rhombohedral manganese titanium zirconium oxide MnTi2ZrO6 [R3, #146] / PBEsol (remark: doubtful) / volume per atom 11.0 A^3/atom
monoclinic gallium aluminum nitride GaAl2N3 [Cm, #8] / CHGNet 0.3.0 (machine-learned potential) / volume per atom 11.0 A^3/atom
rhombohedral sodium bifluoride (NaHF2) [R-3m, #166] / r²SCAN / volume per atom 11.4 A^3/atom [expt.: volume = 11.98 Å³/atom (diffraction)]
monoclinic Zn6STe5 [Cm, #8], -1% (010) biaxial strain / PET-MAD-S 1.6+D3(BJ) (machine-learned potential) / volume per atom 26.1 A^3/atom
RuPb2SbO6 [P4/mmm], at 4 GPa / PBE / volume per atom 13.1 A^3/atom
14H-silicon carbide, -0.75% (10-10) biaxial strain / PBE / volume per atom 10.4 A^3/atom [expt.: unstrained SiC (P3m1): volume = 10.35 Å³/atom (diffraction)]
WMoPt3Al7 [P312], -4.5% biaxial strain in the (11-20) plane / PET-OMat-S (machine-learned potential) / volume per atom 14.7 A^3/atom
orthorhombic intermetallic Fe3Co2 [Fmmm, #69], +1.5% (001) biaxial strain / EAM (force field) / volume per atom 11.7 A^3/atom
tetragonal intermetallic Mn3Co3Sn2 [P4mm, #99], uniaxially strained by +0.75% along [100] / SevenNet-l3i5 (machine-learned potential) (remark: not the ground state) / volume per atom 13.7 A^3/atom
AlTa [P3m1] / r²SCAN / volume per atom 17.2 A^3/atom
ScAlN2 [Cm] / PBE / volume per atom 12.3 A^3/atom
cristobalite-like boron phosphate / r²SCAN / volume per atom 10.5 A^3/atom [expt.: volume = 10.38 Å³/atom (diffraction)]
orthorhombic intermetallic ThGa [Pnma, #62] / PET-MAD-S 1.6 (machine-learned potential) / volume per atom 24.8 A^3/atom [expt.: volume = 25.58 Å³/atom (diffraction)]
cubic GeCo [Pm-3m, #221], ↑↓↑↓ spin stacking of (001) planes / PBE / volume per atom 12.5 A^3/atom
tetragonal intermetallic W2CoNi [P4/mmm, #123] / MACE-MPA-0 (machine-learned potential) (remark: not the ground state) / volume per atom 13.4 A^3/atom
hexagonal close-packed ruthenium / PBE / volume per atom 13.9 A^3/atom [expt.: volume = 13.57 Å³/atom (diffraction)]